Simulation summary

- SrPbMn2Si2O9 (Pca21): r²SCAN+U V/N 12.8 Å3/atom
- CdGa2SnP4 (Pc): HSE06+D3 V/N 21.9 Å3/atom
- Co$_{4}$FeNi (#174): r²SCAN V/N 10.8 Å3/atom
- Zn2Sb3As (P41): r²SCAN V/N 29.1 Å3/atom
- KAlSnSb2 (P3m1): r²SCAN+rVV10 V/N 33.6 Å3/atom
- K$_{2}$N$_{4}$O$_{3}$ (#29): r²SCAN+rVV10 V/N 14.7 Å3/atom
- Ir$_{2}$MgP$_{2}$ (#154): GGA-PBEsol V/N 16.8 Å3/atom
- BaYZrN3 (C2/c): HSEsol V/N 16.8 Å3/atom
- V5B2S2 (Cmce): GGA-PBEsol V/N 10.9 Å3/atom
- BMg$_{3}$N$_{3}$ (#123): r²SCAN V/N 10.7 Å3/atom [observed: BMg3N3 (P63/mmc): volume = 12.46 Å³/atom (diffraction)]
- Cs$_{4}$GeTe$_{4}$ (#218): r²SCAN+rVV10 V/N 48.3 Å3/atom
- Ba$_{2}$MoO$_{6}$V (#225): r²SCAN V/N 12.9 Å3/atom
- AlAsTeZn (#160): r²SCAN+rVV10 V/N 25.2 Å3/atom
- AgScSe2 (I41/amd): r²SCAN V/N 22.2 Å3/atom
- chalcopyrite ZnGeAs2 (I-42d): r²SCAN+rVV10 V/N 22.3 Å3/atom [observed: volume = 22.40 Å³/atom (diffraction)]
- CeO$_{16}$Sn$_{7}$ (#69): HSE V/N 12.5 Å3/atom
- SeZn: r²SCAN V/N 22.8 Å3/atom [observed: volume = 22.76 Å³/atom (diffraction)]
- ScTi$_{3}$Zn$_{4}$ (#229): GGA-PBEsol V/N 15.6 Å3/atom
- Be$_{2}$Cs$_{4}$GeSnTe$_{8}$ (#22): r²SCAN+rVV10 V/N 39.7 Å3/atom
- BiHf$_{2}$ (#139): r²SCAN+rVV10 V/N 23.0 Å3/atom
- HfTe$_{2}$ (#166): r²SCAN+D4 V/N 32.4 Å3/atom
- As$_{23}$B$_{23}$GeSi (#156): r²SCAN+rVV10 V/N 13.9 Å3/atom
- C$_{7}$Ca (#65): GGA-PBEsol V/N 10.5 Å3/atom
- O$_{2}$V (#102), non-spin-polarized: r²SCAN V/N 9.7 Å3/atom [observed: O2V (P21/c): volume = 9.84 Å³/atom (diffraction)]